Calculated properties

| Crystal | Symmetry | System | experimental value | Functional | Remark | Result |
|---|---|---|---|---|---|---|
| tausonite (TiSrO3) | - | -1% uniaxial strain along [001] | unstrained TiSrO3 (Pm-3m): volume 11.91 Å³/atom (diffraction) | rigid-ion Morse (force field) | - | volume per atom 12.0 A^3/atom |
| Sr3GeSe4 | Pm-3m, cubic | - | - | DFT-r2SCAN | - | average electron effective mass 0.16 m0 |
| NbZrCN | P4/mmm | -1% uniaxial strain along [100] | - | DFT-r2SCAN | doubtful: it includes the strain energy of another functional's geometry | energy difference ΔE with respect to the unstrained lattice 4.306 meV atom⁻¹ |
| SnGe7 | P3m1, trigonal | - | - | DFT-PBEsol | - | formation energy per atom 0.04 eV atom⁻¹ |
| AlGaN2 | P3m1, trigonal | -1% biaxial strain in the (0001) plane | Al0.5Ga0.5N (alloy, P63mc): electronic permittivity 4.4 (film, in the basal plane, infrared ellipsometry) | DFT-PBEsol | - | lowest zone-centre optic mode frequency (negative when imaginary) 178.7 cm⁻¹; one-third of the trace of the high-frequency dielectric tensor 5.089; long-wavelength refractive index n_∞ averaged over polarisation directions 2.256; optical anisotropy Δn (n_e − n_o) 0.051 |
| PbSnO2 | - | sheet, +2% uniaxial strain in its plane, at right angles to a shortest lattice vector, other dimensions held | - | DFT-HSE06 | - | calculated smallest valence-to-conduction band gap at the same k-point 3.286 eV |
| RhCo | P-6m2, hexagonal | - | - | DFT-PBEsol | - | formation energy per atom 0.07 eV atom⁻¹ |
| Pb2TiSnO6 | Pmm2 | - | - | DFT-PBEsol | - | hole effective mass (harmonic mean over directions) 0.562 m0 |
| GeSi3C3Sn | P3m1, trigonal | - | - | PET-OMat-S (machine-learned potential) | - | lowest zone-centre optic mode frequency (negative when imaginary) 63.05 cm⁻¹ |
| PtPb3Se3Te | P4/mmm | - | - | PET-MAD-S 1.6 (machine-learned potential) | - | formation energy per atom -0.28 eV atom⁻¹ |
| A15 PbV3 | - | - | - | DFT-PBE | - | density of states within about 0.2 eV of the Fermi energy 1.378 states/eV per atom |
| B1 ScN | - | - | - | DFT (LDA) | - | density of states within about 0.2 eV of the Fermi energy 0.035 states/eV per atom; G_H 176.5 GPa; Hill Young's modulus E_H 421.2 GPa; C11 466.0 GPa; C12 110.7 GPa; C44 175.7 GPa |
| ZrSSe | - | ultrathin sheet, on the lattice of PtSSe | - | DFT-PBEsol | - | calculated smallest valence-to-conduction band gap at the same k-point 1.144 eV |
| SnHgLiSb2 | P-4m2, tetragonal | - | - | DFT-PBEsol | doubtful: it includes the strain energy of another functional's geometry | formation energy per atom -0.07 eV atom⁻¹ |
| Pt6SbAs | I4mm | - | - | DFT-r2SCAN | doubtful: it includes the strain energy of another functional's geometry | formation energy per atom -0.11 eV atom⁻¹ |
| MoCrN2 | P-3m1, trigonal | -3% biaxial strain in the (10-10) plane | - | SevenNet-l3i5 (machine-learned potential) | - | volume per atom 9.2 A^3/atom |
| Ba3HfTi2O9 | P4/mmm | at 3 GPa | - | DFT-PBEsol | - | volume per atom 13.0 A^3/atom |
| ZrGa2BaO6 | P4/mmm, tetragonal | - | - | DFT-PBEsol | - | hole effective mass (harmonic mean over directions) 1.091 m0 |
| B2 MgY | Pm-3m | started as Pmma | bulk modulus 42 GPa (Voigt average from measured stiffnesses) | DFT-r2SCAN | - | B_0 44 GPa |
| Ni2PtMn | Pmm2, orthorhombic | +2% biaxial strain in the (001) plane, other dimensions held | - | DFT (LDA) | - | net magnetization 1.21 μB per atom |
| Hg2ZnTe3 | C2 | - | - | PBE0@PBE | - | calculated energy gap 1.44 eV |
| SnF4 | I4/mmm | +1.6% biaxial strain in the (001) plane, other dimensions held | - | DFT (LDA) | - | hole effective mass (harmonic mean over directions) 2.967 m0; energy difference ΔE with respect to the unstrained lattice 5.322 meV atom⁻¹; direction-averaged in-plane stress σ_ip (positive for tension) 4.806 GPa |
| HfVSe4 | P-3m1 | -2% biaxial strain in the (0001) plane | - | PBE+D3(BJ) | - | volume per atom 20.9 A^3/atom |
| InCuSe2 | R3m, rhombohedral | +2% uniaxial strain along [11-20] | unstrained InCuSe2 (I-42d): volume 24.24 Å³/atom (diffraction) | DFT-PBEsol | - | volume per atom 24.1 A^3/atom |
| Mg2CdZnS4 | P4mm | at 1.5 GPa | - | DFT-PBEsol | - | volume change -1.702 % |
| AlScBiLaO6 | P4_2/m, tetragonal | - | - | DFT-PBEsol | - | hole effective mass (harmonic mean over directions) 0.636 m0; ΔE relative to the I-4 configuration 0.728 meV atom⁻¹ |
| MoWTa2S8 | Cm, monoclinic | +2.4% biaxial strain in the (001) plane | - | optB88-vdW | - | density of states within about 0.4 eV of the Fermi energy 0.407 states/eV per atom |
| Co2LuF8 | I-42m, tetragonal | - | - | PBE+U | - | net magnetization 0.00 μB per atom |
| Ga2SeS | P6_3mc, hexagonal | -0.75% biaxial strain in the (0001) plane | - | PBE+D3(BJ) | - | volume per atom 22.7 A^3/atom |
| Ga4TeSe3 | P-3m1 | - | - | rev-vdW-DF2 | - | calculated energy gap 0.42 eV |
| NaSn2As2 | R-3m | -0.75% biaxial strain in the (0001) plane | - | DFT-r2SCAN | - | out-of-plane strain ε_⊥ for the (0001) orientation 0.408 % |
| BAl3Sb4 | Pmm2, orthorhombic | at 3 GPa | - | optB88-vdW | - | volume per atom 25.3 A^3/atom |